Simulation summary

| Crystal | Space group | Case | Theory | Atomic volume [Å3/atom] | experimental value |
|---|---|---|---|---|---|
| trigonal Al2InSb2As | P3m1, No. 156 | - | GGA-PBEsol | 28.9 | - |
| cubic Sn4SeS3 | Pm-3m, No. 221 | - | GGA-PBEsol | 24.4 | - |
| trigonal bismuth selenide (Bi2Se) | P-3m1, No. 164 | +2% equibiaxial strain in (10-10) | GGA-PBE | 32.5 | - |
| monoclinic hafnium platinum selenide (HfPtSe4) | C2/m, No. 12 | -0.8% equibiaxial strain in (100) | LDA | 22.1 | - |
| monoclinic indium gallium aluminum arsenide (In2GaAlAs4) | Pm, No. 6 | -3% equibiaxial strain in (100) | GGA-PBE | 25.3 | - |
| fluorite-type In2Au | - | - | BLYP+SOC | 27.6 | volume = 22.91 Å³/atom (diffraction) |
| orthorhombic Ga2In2SeTe3 | Fmm2, No. 42 | - | LAK | 33.2 | - |
| In3AlPAs3 | R3m | -0.75% biaxial strain in the (0001) plane | LDA | 25.2 | - |